Calculated properties

When Sn3C2Ge in Imm2, no. 44 is calculated with PET-OMat-S (machine-learned potential) (remark: without LO-TO splitting), the highest optical phonon frequency at Γ is 535 1/cm.

When KCdI3 in Pm-3m, no. 221 (at 6 GPa) is calculated with r²SCAN (remark: without LO-TO splitting), the highest optical phonon frequency at Γ is 189 1/cm.

When 4H-SiC in P63mc (+1.6% uniaxial strain along [1-100]) is calculated with non-SCC DFTB (tight binding) (remark: without LO-TO splitting), the highest optical phonon frequency at Γ is 791 1/cm. When unstrained SiC (3-layer polytype, F-43m) is measured, the highest zone-centre phonon is 795 cm⁻¹ (Raman).

We ran GGA-PBE on SnSi3C4 in P-43m (remark: without LO-TO splitting) and found that its highest optical phonon frequency at Γ is 772 1/cm.

When Al4Te2SeS in P3m1 is calculated with PBE+D3(BJ) (remark: without LO-TO splitting), the highest optical phonon frequency at Γ is 456 1/cm.

When β-silicon nitride (+1.2% biaxial strain in the (0001) plane) is calculated with GGA-PBEsol (remark: without LO-TO splitting), the highest optical phonon frequency at Γ is 1019 1/cm. In the lab, unstrained Si3N4 (beta, P63/m) shows a highest zone-centre phonon of 1045 cm⁻¹ (ceramic, 300 K, micro-Raman).

When Ge3Sn in P6_3mc, no. 186 is calculated with GGA-PBE (remark: without LO-TO splitting), the highest optical phonon frequency at Γ is 252 1/cm.

We ran SevenNet-0+D3(BJ) (machine-learned potential) on Cd2Mn2SeTe3 in Cm, no. 8 (remark: without LO-TO splitting) and found that its highest optical phonon frequency at Γ is 220 1/cm.

We ran MACE-MPA-0 (machine-learned potential) on BaPbGe2O6 in P4/mmm, no. 123 (remark: without LO-TO splitting) and found that its highest optical phonon frequency at Γ is 597 1/cm.

When In3Ga2P3As2 in R3m, no. 160 (at 1 GPa) is calculated with SevenNet-0 (machine-learned potential) (remark: without LO-TO splitting), the highest optical phonon frequency at Γ is 326 1/cm.

When GeZr3O8 in Pmm2, no. 25 is calculated with SevenNet-0 (machine-learned potential) (remark: without LO-TO splitting), the highest optical phonon frequency at Γ is 796 1/cm.

When HfSSe in P3m1, no. 156 (+1.5% shear strain between [0001] and [1-100]) is calculated with rev-vdW-DF2 (remark: without LO-TO splitting), the highest optical phonon frequency at Γ is 298 1/cm.

When InAlAsSb in R3m, no. 160 (-0.5% uniaxial strain along [0001]) is calculated with PET-OMAD-S (machine-learned potential) (remark: without LO-TO splitting), the highest optical phonon frequency at Γ is 342 1/cm.

We ran PBE+D3(BJ) on wurtzite gallium antimonide (remark: without LO-TO splitting) and found that its highest optical phonon frequency at Γ is 225 1/cm. As measured, GaSb (F-43m) has a highest zone-centre phonon of 226 cm⁻¹ (by Raman scattering, on a bulk sample).

When TaNbP2 in P4/mmm, no. 123 is calculated with PET-MAD-S 1.6 (machine-learned potential) (remark: without LO-TO splitting), the highest optical phonon frequency at Γ is 334 1/cm.

We ran SevenNet-l3i5 (machine-learned potential) on InSc3O6 in Cm, no. 8 (remark: without LO-TO splitting) and found that its highest optical phonon frequency at Γ is 637 1/cm.